We ran r2SCAN meta-GGA on MoB₂ (space group No. 194) and found that its magnetization M is 0.00 μB per atom. When TlI (space group No. 109) is calculated with r2SCAN+rVV10, the volumetric mass density is 6.63 g/cm^3, the energy above the convex hull of competing phases is 49 meV/atom and the cohesive energy Ec is 2.58 eV per atom. Experimentally, TlI (Cmcm) has a cohesive energy of 425 kJ/mol (heats of formation). Experimentally, TlI (phase not stated) has a density of 7.1 g/cm³ (one of two forms listed, form not named). When CsFe₂O₄ (space group No. 5) is calculated with r2SCAN+U, the calculated Eg^dir is 0.70 eV. We ran r2SCAN+rVV10 on Ba₄Sb₂O (space group No. 107) and found that its V/N is 36.0 Å³ per atom. Experiment gives Ba4Sb2O (I4/mmm) a volume of 33.55 Å³/atom (diffraction). When LiTiP2S6 (space group C2) is calculated with r2SCAN+rVV10, the highest magnetic moment on any atom is 0.75 Bohr magnetons, the magnetisation μ0M is 0.00 T and the magnetic energy difference ΔE = E_other − EFM (lowest-energy other order) is -1 meV per magnetic atom. We ran r2SCAN+rVV10 on CsAgBr₂ (space group No. 119) and found that its V/N is 33.8 Å³ per atom. Measurements on CsAgBr2 (Cmcm) find a volume of 33.86 Å³/atom (diffraction). When K₂Cu₂TiS₄ (space group No. 132) is calculated with GGA-PBE, the heat of formation is -1.07 eV per atom. We ran r2SCAN+U on BaFeGe₂O₆ (space group No. 15) and found that its volumetric mass density is 5.28 g/cm^3 and its energy above the convex hull of competing phases is 17 meV/atom. We ran GGA-PBE on DyPtAuIn (space group No. 129) and found that its volumetric mass density is 13.46 g/cm^3, its energy above the convex hull of competing phases is 37 meV/atom and its DOS at the Fermi level is 0.46 per eV per atom. When KBeSi (space group No. 187) is calculated with r2SCAN meta-GGA, the heat of formation is 0.28 eV per atom. When Li₅Fe₄O₉ (space group No. 1) is calculated with r2SCAN+U, the volumetric mass density is 3.40 g/cm^3 and the energy above the convex hull of competing phases is 80 meV/atom. We ran HSE06 hybrid DFT on SrRu₂O₆ (space group No. 162) and found that its heat of formation is -1.50 eV per atom. We ran GGA-PBE on CsInS2 (space group I-4) and found that its heat of formation is -0.92 eV per atom. We ran GGA-PBE on Lu₄Ir₇Ge₄B₂ (space group No. 139) and found that its V/N is 16.4 Å³ per atom. When NaOH (space group No. 129) is calculated with r2SCAN+rVV10, the magnetization M is 0.00 μB per atom. We ran r2SCAN meta-GGA on W₂Re₄B₃ (space group No. 72) and found that its V/N is 11.7 Å³ per atom.